crystal  space group  case  functional  computed band gap [eV]  measured
B1 sodium fluoride  -  under an applied pressure of 9 GPa  GW (G₀W₀@PBE)  11.8  NaF (Fm-3m) at ambient pressure: band gap 11.5 eV (approximate)
rock-salt LaTe  Fm-3m  -  rVV10  0.0  band gap 0 eV (NaCl type, a metal, no gap)
VNb2TaO10  Pm  -  MS2  2.0  -
MoMnN2  P-6m2  (11-20) in-plane biaxial strain of -1%  HSEsol  0.0  -
NaLiMg2F6  Amm2  at 2.5 GPa  HSE06@PBE  9.7  -
LaScO3 (lanthanum scandium oxide)  P3m1  -  DFT-HSE06  5.1  LaScO3 (Pnma): band gap 6.0 eV (onset of optical conductivity)
ordered Ga0.5Al1.5O3  R-3  under biaxial strain of +2% in the (0001) plane, other dimensions fixed  HSE06@PBE  6.0  Ga0.5Al1.5O3 (alloy, R-3c): band gap 7.88 eV (film, XPS energy-loss onset)
Na4TiP2O9  Cmme  +2% uniaxial strain along [001], other dimensions held  HSEsol  4.5  -
Ga2BP3  Imm2  under an applied pressure of 5 GPa  PBE0@PBE  2.1  -
TaTiSe4  P-6m2  -  LDA (VWN)  0.0  -
SbB5N6  Cm  at the lattice parameters of AlB5N6  rev-vdW-DF2  1.9  -
RbCsGeI6  F-43m  at the lattice parameters of CsRbSnI6  DFT-HSE06  0.3  -